zinc-blende magnesium telluride | PET-OMAD-S (machine-learned potential) | lattice thermal conductivity (κxx + κyy + κzz)/3 at 300 K: 9.773 W/m-K | average κL at 300 K (isotopically pure): 10.07 W/m-K
zincite (zinc oxide) | PET-OMat-S (machine-learned potential) | lattice thermal conductivity (κxx + κyy + κzz)/3 at 300 K: 47.51 W/m-K | in-plane (⊥ c) lattice thermal conductivity at 300 K: 44.56 W/m-K | c-axis phonon thermal conductivity κph at T = 300 K: 53.42 W/m-K | average κL at 300 K (isotopically pure): 52.11 W/m-K [observed: thermal conductivity = 54 W/(m K) (300 K, handbook value), thermal conductivity = 60 W/(m K) (wurtzite, in the basal plane), thermal conductivity = 54 W/(m K) (single crystal, along c, 300 K)]
Zn3Be2Se5 (R3m) | PET-MAD-S 1.6 (machine-learned potential) | lattice thermal conductivity (κxx + κyy + κzz)/3 at 300 K: 15.63 W/m-K | in-plane (⊥ c) lattice thermal conductivity at 300 K: 17.95 W/m-K | average κL at 300 K (isotopically pure): 16.66 W/m-K
trigonal selenium (P3121) | PET-MAD-S 1.6+D3(BJ) (machine-learned potential) | lattice thermal conductivity (κxx + κyy + κzz)/3 at 300 K: 1.357 W/m-K | in-plane (⊥ c) lattice thermal conductivity at 300 K: 0.477 W/m-K | c-axis phonon thermal conductivity κph at T = 300 K: 3.117 W/m-K | average κL at 300 K (isotopically pure): 1.374 W/m-K [observed: thermal conductivity = 0.02 W/(cm K), or 2 W/(m K) (hexagonal, 300 K), thermal conductivity = 0.0137 W/(cm K) (in the basal plane, 273.2 K), thermal conductivity = 4.52 W/(m K) (along c, 300 K, recommended value from a compilation of measurements)]
antifluorite sodium oxide | PET-OMAD-S (machine-learned potential) | lattice thermal conductivity (κxx + κyy + κzz)/3 at 300 K: 6.604 W/m-K | average κL at 300 K (isotopically pure): 6.605 W/m-K
SrO2 (C2/c) | r²SCAN (remark: doubtful: two programs disagree under PBEsol) | lattice thermal conductivity (κxx + κyy + κzz)/3 at 300 K: 4.146 W/m-K | average κL at 300 K (isotopically pure): 4.152 W/m-K
Be8Se7O (P3m1) | PET-OMAD-S (machine-learned potential) | lattice thermal conductivity (κxx + κyy + κzz)/3 at 300 K: 20.85 W/m-K | in-plane (⊥ c) lattice thermal conductivity at 300 K: 19.68 W/m-K | c-axis phonon thermal conductivity κph at T = 300 K: 23.18 W/m-K | average κL at 300 K (isotopically pure): 23.45 W/m-K
spinel CdGa2O4 (Fd-3m) | PET-OMAD-S (machine-learned potential) | lattice thermal conductivity (κxx + κyy + κzz)/3 at 300 K: 10.47 W/m-K | average κL at 300 K (isotopically pure): 10.60 W/m-K
lanthanum vanadate (I41/a) | PET-OMat-S (machine-learned potential) | lattice thermal conductivity (κxx + κyy + κzz)/3 at 300 K: 4.670 W/m-K | in-plane (⊥ c) lattice thermal conductivity at 300 K: 5.370 W/m-K | c-axis phonon thermal conductivity κph at T = 300 K: 3.269 W/m-K | average κL at 300 K (isotopically pure): 4.674 W/m-K
zinc-blende InP (F-43m) | r²SCAN | lattice thermal conductivity (κxx + κyy + κzz)/3 at 300 K: 78.07 W/m-K | average κL at 300 K (isotopically pure): 78.91 W/m-K [observed: thermal conductivity = 70 W/(m K) (cubic)]
AlScN2 (R3m) | PET-OMAD-S (machine-learned potential) | lattice thermal conductivity (κxx + κyy + κzz)/3 at 300 K: 84.50 W/m-K | in-plane (⊥ c) lattice thermal conductivity at 300 K: 98.19 W/m-K | c-axis phonon thermal conductivity κph at T = 300 K: 57.13 W/m-K | average κL at 300 K (isotopically pure): 84.57 W/m-K
AgScO2 (P63/mmc), +1% equibiaxial strain in (0001) | PET-OMAD-S (machine-learned potential) | lattice thermal conductivity (κxx + κyy + κzz)/3 at 300 K: 15.75 W/m-K | in-plane (⊥ c) lattice thermal conductivity at 300 K: 13.35 W/m-K | c-axis phonon thermal conductivity κph at T = 300 K: 20.55 W/m-K | average κL at 300 K (isotopically pure): 15.80 W/m-K
InAlN2 (P3m1), +1.5% uniaxial strain along [0001] | PET-MAD-S 1.6 (machine-learned potential) | lattice thermal conductivity (κxx + κyy + κzz)/3 at 300 K: 97.88 W/m-K | in-plane (⊥ c) lattice thermal conductivity at 300 K: 106.7 W/m-K | c-axis phonon thermal conductivity κph at T = 300 K: 80.26 W/m-K | average κL at 300 K (isotopically pure): 98.89 W/m-K
zinc-blende gallium nitride | PET-OMat-S (machine-learned potential) | lattice thermal conductivity (κxx + κyy + κzz)/3 at 300 K: 194.4 W/m-K | average κL at 300 K (isotopically pure): 277.8 W/m-K [observed: GaN (wurtzite, P63mc): thermal conductivity = 220 W/(m K) (300 K)]
B2NP (I-42d), uniaxially strained by -2% along [100] | PET-OMAD-S (machine-learned potential) | lattice thermal conductivity (κxx + κyy + κzz)/3 at 300 K: 212.9 W/m-K | in-plane (⊥ c) lattice thermal conductivity at 300 K: 226.2 W/m-K | c-axis phonon thermal conductivity κph at T = 300 K: 186.3 W/m-K | average κL at 300 K (isotopically pure): 228.4 W/m-K
zinc-blende indium antimonide | PET-OMat-S (machine-learned potential) | lattice thermal conductivity (κxx + κyy + κzz)/3 at 300 K: 10.71 W/m-K | average κL at 300 K (isotopically pure): 10.76 W/m-K [observed: thermal conductivity = 0.17 W/(cm K) (273 K)]
B3N2P (I-4m2), +1.5% equibiaxial strain in (110) | PBEsol (remark: doubtful: two programs disagree under PBEsol) | lattice thermal conductivity (κxx + κyy + κzz)/3 at 300 K: 158.9 W/m-K | in-plane (⊥ c) lattice thermal conductivity at 300 K: 180.2 W/m-K | average κL at 300 K (isotopically pure): 173.0 W/m-K
zinc telluride (F-43m) | PET-OMat-S+D3(BJ) (machine-learned potential) | lattice thermal conductivity (κxx + κyy + κzz)/3 at 300 K: 18.92 W/m-K | average κL at 300 K (isotopically pure): 19.76 W/m-K [observed: thermal conductivity = 18 W/(m K) (300 K)]
HgNa2Rb2P2 (R-3m) | r²SCAN | lattice thermal conductivity (κxx + κyy + κzz)/3 at 300 K: 0.704 W/m-K | in-plane (⊥ c) lattice thermal conductivity at 300 K: 0.674 W/m-K | c-axis phonon thermal conductivity κph at T = 300 K: 0.766 W/m-K | average κL at 300 K (isotopically pure): 0.705 W/m-K
rutile tin dioxide (P42/mnm), uniaxially strained by -1.2% along [100] | PET-OMat-S+D3(BJ) (machine-learned potential) | lattice thermal conductivity (κxx + κyy + κzz)/3 at 300 K: 36.42 W/m-K | in-plane (⊥ c) lattice thermal conductivity at 300 K: 30.59 W/m-K | c-axis phonon thermal conductivity κph at T = 300 K: 48.07 W/m-K | average κL at 300 K (isotopically pure): 38.29 W/m-K [observed: unstrained SnO2 (P42/mnm): thermal conductivity = 30.3 W/(m K) (ceramic, 311 K, 98% SnO2, bulk density 6.62 g/cm3), thermal conductivity = 98 W/(m K) (along c, 300 K); unstrained SnO2 (rutile, P42/mnm): thermal conductivity = 55 W/(m K) (in the basal plane)]
akimotoite (MgSiO3) (R-3), +1.5% uniaxial strain along [0001] | PET-OMAD-S (machine-learned potential) | lattice thermal conductivity (κxx + κyy + κzz)/3 at 300 K: 19.99 W/m-K | in-plane (⊥ c) lattice thermal conductivity at 300 K: 22.11 W/m-K | c-axis phonon thermal conductivity κph at T = 300 K: 15.74 W/m-K | average κL at 300 K (isotopically pure): 20.33 W/m-K [observed: unstrained MgSiO3 (enstatite, Pbca): thermal conductivity = 4.34 W/(m K) (293 K), thermal conductivity = 4.5 W/(m K) (298 K, average of literature measurements, mostly 20-35 C)]
Mg5ZnO6 (P-4m2), at 6 GPa | r²SCAN | lattice thermal conductivity (κxx + κyy + κzz)/3 at 300 K: 25.11 W/m-K | in-plane (⊥ c) lattice thermal conductivity at 300 K: 24.44 W/m-K | c-axis phonon thermal conductivity κph at T = 300 K: 26.46 W/m-K | average κL at 300 K (isotopically pure): 26.29 W/m-K
Bi2Mg2Ca (P-3m1) | r²SCAN | lattice thermal conductivity (κxx + κyy + κzz)/3 at 300 K: 4.687 W/m-K | in-plane (⊥ c) lattice thermal conductivity at 300 K: 4.708 W/m-K | c-axis phonon thermal conductivity κph at T = 300 K: 4.644 W/m-K | average κL at 300 K (isotopically pure): 4.715 W/m-K [observed: thermal conductivity = 2.9 W/(m K) (polycrystal, 302 K, less the electrons' part), thermal conductivity = 2.91 W/(m K) (polycrystal, 295 K, less the electrons' part, measured total less Wiedemann-Franz electronic part)]
magnesium sulfide (R3m) | PET-OMat-S+D3(BJ) (machine-learned potential) | lattice thermal conductivity (κxx + κyy + κzz)/3 at 300 K: 20.62 W/m-K | in-plane (⊥ c) lattice thermal conductivity at 300 K: 21.45 W/m-K | c-axis phonon thermal conductivity κph at T = 300 K: 18.95 W/m-K | average κL at 300 K (isotopically pure): 21.46 W/m-K
Sn3SiS8 (P-4) | r²SCAN | lattice thermal conductivity (κxx + κyy + κzz)/3 at 300 K: 2.476 W/m-K | in-plane (⊥ c) lattice thermal conductivity at 300 K: 2.298 W/m-K | c-axis phonon thermal conductivity κph at T = 300 K: 2.833 W/m-K | average κL at 300 K (isotopically pure): 2.503 W/m-K
MgLiKSe2 (I-4m2) | PBEsol (remark: doubtful: two programs disagree under PBEsol) | lattice thermal conductivity (κxx + κyy + κzz)/3 at 300 K: 1.403 W/m-K | in-plane (⊥ c) lattice thermal conductivity at 300 K: 1.744 W/m-K | average κL at 300 K (isotopically pure): 1.440 W/m-K
HgCd5S6 (P3m1) | PET-MAD-S 1.6 (machine-learned potential) | lattice thermal conductivity (κxx + κyy + κzz)/3 at 300 K: 2.908 W/m-K | in-plane (⊥ c) lattice thermal conductivity at 300 K: 3.578 W/m-K | c-axis phonon thermal conductivity κph at T = 300 K: 1.566 W/m-K | average κL at 300 K (isotopically pure): 2.991 W/m-K
wurtzite magnesium selenide | PBEsol | lattice thermal conductivity (κxx + κyy + κzz)/3 at 300 K: 15.65 W/m-K | in-plane (⊥ c) lattice thermal conductivity at 300 K: 14.71 W/m-K | c-axis phonon thermal conductivity κph at T = 300 K: 17.52 W/m-K | average κL at 300 K (isotopically pure): 16.66 W/m-K
Al3P2Sb (P3m1), -0.8% uniaxial strain along [11-20] | PET-OMAD-S+D3(BJ) (machine-learned potential) | lattice thermal conductivity (κxx + κyy + κzz)/3 at 300 K: 21.89 W/m-K | in-plane (⊥ c) lattice thermal conductivity at 300 K: 26.34 W/m-K | c-axis phonon thermal conductivity κph at T = 300 K: 13.00 W/m-K | average κL at 300 K (isotopically pure): 22.06 W/m-K
BiIn2AgS2 (I-4m2) | r²SCAN (remark: metallic, and in good metals electrons carry most of the heat; the lattice part leaves out scattering by electrons, so may be too high) | lattice thermal conductivity (κxx + κyy + κzz)/3 at 300 K: 0.910 W/m-K | in-plane (⊥ c) lattice thermal conductivity at 300 K: 1.125 W/m-K | average κL at 300 K (isotopically pure): 0.911 W/m-K
TiSi3O8 (Pmmm) | PET-OMat-S (machine-learned potential) | lattice thermal conductivity (κxx + κyy + κzz)/3 at 300 K: 22.41 W/m-K | average κL at 300 K (isotopically pure): 22.58 W/m-K
Zn6Te5O (P31m) | r²SCAN | lattice thermal conductivity (κxx + κyy + κzz)/3 at 300 K: 5.640 W/m-K | in-plane (⊥ c) lattice thermal conductivity at 300 K: 5.489 W/m-K | c-axis phonon thermal conductivity κph at T = 300 K: 5.944 W/m-K | average κL at 300 K (isotopically pure): 5.776 W/m-K